Compound & Symmetry & Case & measured & Method & Result \\
\hline
ordered Ge$_{0.5}$Si$_{0.5}$O$_2$ & P2$_1$/c, no. 14 & (001) facet, 7.0 Å film & - & PBE & mean distance to the nearest neighbour 1.718 Å; distance between the film's outermost nuclei 6.627 Å; shortest distance between two atoms 1.642 Å \\
Si$_3$C & R$\bar{3}$m, no. 166 & - & - & r²SCAN & lattice constant a 3.429 Å; lattice constant c 34.92 Å \\
GaIn3N4 & P-43m & C substituting for N, 6.25% C & - & PBE & lattice constant a 4.933 Å; mean distance from the doped site to its 4 nearest neighbours 2.140 Å; change in volume per atom 0.540 % \\
Ti$_3$W$_3$C$_5$ & Cm, no. 8 & hafnium dopant on a titanium site (Hf$_{Ti}$) (site 1 of 2), 1 in 9 & - & MACE-MPA-0 (machine-learned potential) & substitution energy 0.1 eV \\
RuCu$_2$Al$_6$ & Cmmm, no. 65 & lead dopant on an aluminum site (Pb$_{Al}$) (next to 2 Cu and 2 Ru), 8.33% Pb & - & PBE & density of states within about 0.4 eV of the Fermi level 0.461 states/eV per atom \\
ordered Sb$_2$Se$_{0.5}$Te$_{2.5}$ & C2/m, no. 12 & (010) facet, 8.5 Å film & - & HSE06 & electron affinity 4.0 eV \\
GaP & R$\bar{3}$m, no. 166 & neutral gallium on the phosphorus site (Ga$_{P}$), 28-atom cell & undoped GaP (zincblende, F-43m): band gap 2.27 eV (300 K, indirect) & PBE & calculated widest gap near the Fermi level 0.454 eV; calculated gap between filled and empty levels 0.000 eV \\
BiCuSeO & P4/nmm, no. 129 & - & a = 3.922, c = 8.916 Å (ZrCuSiAs-type tetragonal, ceramic, 300 K, XRD Rietveld refinement), density 8.9 g/cm³ (298 K, theoretical density from cell) & LDA & lattice constant a 3.854 Å; lattice constant c 8.811 Å; density 9.328 g/cm³; mean distance to the nearest neighbour 2.378 Å; shortest distance between two atoms 2.298 Å \\
3R-WS$_2$ & R3m, no. 160 & isolated sheet, 3 layers & - & PBE+D3(BJ) & hole mass (harmonic mean over directions) 0.691 m_e \\
AlSb & F-43m & (110) surface, 19.6 Å film & ionisation energy 5.22 eV (single crystal, (110) face, 2e+17 carriers per cm³, 300 K, p-type, photoemission threshold) & r²SCAN & ionization potential 5.1 eV \\
Ge$_2$Sb$_2$Te$_5$ & Cm, no. 8 & (010) facet, 6.1 Å film & - & PBE & electron affinity 3.8 eV \\
theta-Al$_2$O$_3$ & C2/m, no. 12 & (110) facet, 5.7 Å film & - & r²SCAN & ionization potential 7.5 eV \\